DFT results

compound	space group	case	functional	remark	result	expt.
Co4Pd3Ni	Amm2	-3% biaxial strain in the (001) plane	WC	-	average DOS within approximately ±0.2 eV of the Fermi level 0.955 states/eV per atom; degree of spin polarisation around E$_{F}$ -70.47 %; largest single-site spin moment (m$_{max}$) 1.808 μ_B	-
PbZrO$_{3}$ (PZO)	Amm2, no. 38	biaxially strained by -1% in the (010) plane	DFT (PBEsol)	-	calculated E$_{g}$ (direct) 2.817 eV	-
Hf$_{2}$ZrS$_{2}$Se$_{4}$	-	freestanding sheet, biaxial in-plane strain ε = -2%	HSE06@PBE	-	calculated E$_{g}$ (direct) 1.398 eV	-
ScGaN2	P4/mmm	+1.6% uniaxial strain along [110]	DFT (PBE)	-	a 3.135 Å; c-axis lattice parameter 4.422 Å; density 5.453 g/cc; mean nearest-neighbour distance 2.195 Å; shortest center-to-vertex distance in the Sc coordination polyhedron 2.195 Å; distance from scandium to the furthest atom in its first coordination sphere 2.238 Å	-
AuBSi	P63/mmc	-	DFT-LDA	-	average DOS within approximately ±0.2 eV of the Fermi level 0.154 states/eV per atom	-
NiCu$_{5}$	C2/m, no. 12	-	r2SCAN meta-GGA	-	shortest center-to-vertex distance in the Ni coordination polyhedron 2.508 Å; distance from nickel to the furthest atom in its first coordination sphere 2.521 Å	-
Mg$_{2}$CrSO$_{8}$	Amm2, no. 38	-	CHGNet 0.3.0 (machine-learned potential)	-	volume 12.0 Å³/atom	-
Mg3ZnO4	C2/c	-	HSE06 hybrid DFT	doubtful: it includes the strain energy of another functional's geometry	energy measured from that of the C2/m ordering with an unlike-pair fraction of 42% 0.003 meV per atom	-
Pb$_{6}$SeTe$_{5}$	P-3m1, no. 164	uniaxial strain ∥ [11-20]: +2%	LAK	doubtful	electron effective mass m* 0.19 m₀	-
Cu	Fm-3m	-	optB88-vdW	-	elastic stiffness coefficient c$_{44}$ 70.23 GPa; VRH Poisson's ratio 0.349; polycrystalline longitudinal sound velocity 4.808 km s⁻¹; polycrystalline transverse sound velocity 2.317 km s⁻¹; Debye temperature from elastic wave velocities 336.7 K	C44 75.7 GPa (single crystal, 298 K), Poisson's ratio 0.355 (polycrystal, 99.9% pure), longitudinal speed of sound 5.01 km/s (approximate), transverse speed of sound 2.27 km/s (298 K, rolled), Debye temperature 315 K (fcc, mean value)
MgZn4O5	C2/m	-1.5% biaxial strain in the (001) plane	r2SCAN meta-GGA	-	calculated band gap 2.09 eV	Mg0.2Zn0.8O (wurtzite, P63mc): band gap 3.58 eV (film, 300 K, UV-Vis transmittance and reflectance)
ordered Ga$_{0.25}$Al$_{0.75}$N	P-43m, no. 215	biaxially strained by -1% in the (001) plane	PET-OMAD-S (machine-learned potential)	-	volume 10.6 Å³/atom	-
MgZnPI	P3m1, no. 156	biaxially strained by -0.8% in the (0001) plane	DFT (PBEsol)	-	volume 27.5 Å³/atom	-
TiSiC2	P63mc	-	SevenNet-l3i5 (machine-learned potential)	-	G$_{Hill}$ 56.19 GPa; modulus of elasticity (Hill average) 151.4 GPa; elastic stiffness coefficient c$_{11}$ 260.8 GPa; elastic stiffness coefficient c$_{12}$ 108.4 GPa; elastic stiffness coefficient c$_{13}$ 127.7 GPa; elastic stiffness coefficient c$_{33}$ 239.7 GPa	-
ordered Ga$_{0.4}$Al$_{0.6}$P$_{0.8}$As$_{0.2}$	R3m, no. 160	-	PET-MAD-S 1.6 (machine-learned potential)	-	volume 20.9 Å³/atom	-
ordered In$_{0.5}$Al$_{0.5}$N	P3m1, no. 156	biaxially strained by +0.5% in the (0001) plane	GW (G0W0@PBE)	-	calculated E$_{g}$ (direct) 1.528 eV	In0.5Al0.5N (alloy, wurtzite, P63mc): optical gap 2.56 eV (film, sputtered on sapphire, degenerate n-type 10^20-10^21 cm-3, Burstein-Moss shifted)
PtCu$_{2}$	P-3m1, no. 164	-	DFT (PBEsol)	-	volume 12.8 Å³/atom	-
In$_{6}$SbBi$_{5}$	Pmm2, no. 25	biaxially strained by -1% in the (001) plane	DFT (PBE)	-	volume 30.7 Å³/atom	-
indium monotelluride-I	-	shear strain of +3% between the [100] and [001] directions	DFT (PBE)	-	mean nearest-neighbour distance 3.042 Å; shortest center-to-vertex distance in the In coordination polyhedron 2.858 Å; distance from indium to the furthest atom in its first coordination sphere 3.700 Å	-
In$_{3}$PAs$_{2}$	I-4m2, no. 119	-	DFT (PBE)	-	elastic stiffness coefficient c$_{44}$ 35.40 GPa; VRH Poisson's ratio 0.279; hardness (Vickers, empirical estimate) 4.041 GPa; polycrystalline longitudinal sound velocity 4.143 km s⁻¹; polycrystalline transverse sound velocity 2.292 km s⁻¹; Debye temperature from elastic wave velocities 248.8 K	-
Hf$_{2}$NO	R-3m, no. 166	-	DFT (PBE)	-	E$_{form}$ -1.96 eV per atom	-
ScTaO$_{4}$ (scandium tantalate)	Cmmm, no. 65	biaxially strained by -2% in the (100) plane	r2SCAN meta-GGA	-	calculated E$_{g}$ (direct) 2.758 eV	-
Ga$_{7}$P$_{4}$As$_{3}$	R3, no. 146	-	DFT (PBEsol)	without LO-TO splitting	ω$_{max}$(Γ) 370 cm^-1	-
La4C2N5	C2/m	-	r²SCAN+D4	doubtful: it includes the strain energy of another functional's geometry	E$_{form}$ -1.30 eV per atom	-
Li$_{2}$MnF$_{4}$	Cmmm, no. 65	biaxially strained by +2% in the (001) plane	PBE+U	-	magnetization M 0.71 μB per atom	-
BaCuPbO$_{4}$	I4mm, no. 107	-	DFT (PBE)	-	calculated band gap 0.00 eV	-
WSeTe	-	freestanding sheet, uniaxial ε = +1% along the shortest lattice translation	r2SCAN meta-GGA	-	calculated band gap 1.32 eV	-
LiScS$_{2}$	P3m1, no. 156	+2% (0001) biaxial strain, out-of-plane dimension fixed	PBE+D3(BJ)	-	calculated E$_{g}$ (direct) 1.659 eV	-
Ag$_{2}$CeYSe$_{4}$	C2/m, no. 12	-	MACE-MPA-0 (machine-learned potential)	without LO-TO splitting	ω$_{max}$(Γ) 156 cm^-1	-
AuBe5-type ZrNi$_{5}$	F-43m, no. 216	-	SevenNet-l3i5 (machine-learned potential)	-	volume 12.5 Å³/atom	-
berlinite-type boron phosphate	-	biaxially strained by +2% in the (0001) plane	HSE06@PBE	-	calculated E$_{g}$ (direct) 9.236 eV	-
HfSn$_{3}$O$_{8}$	I-42m, no. 121	under 5 GPa	r²SCAN+rVV10	-	electron effective mass m* 0.26 m₀	-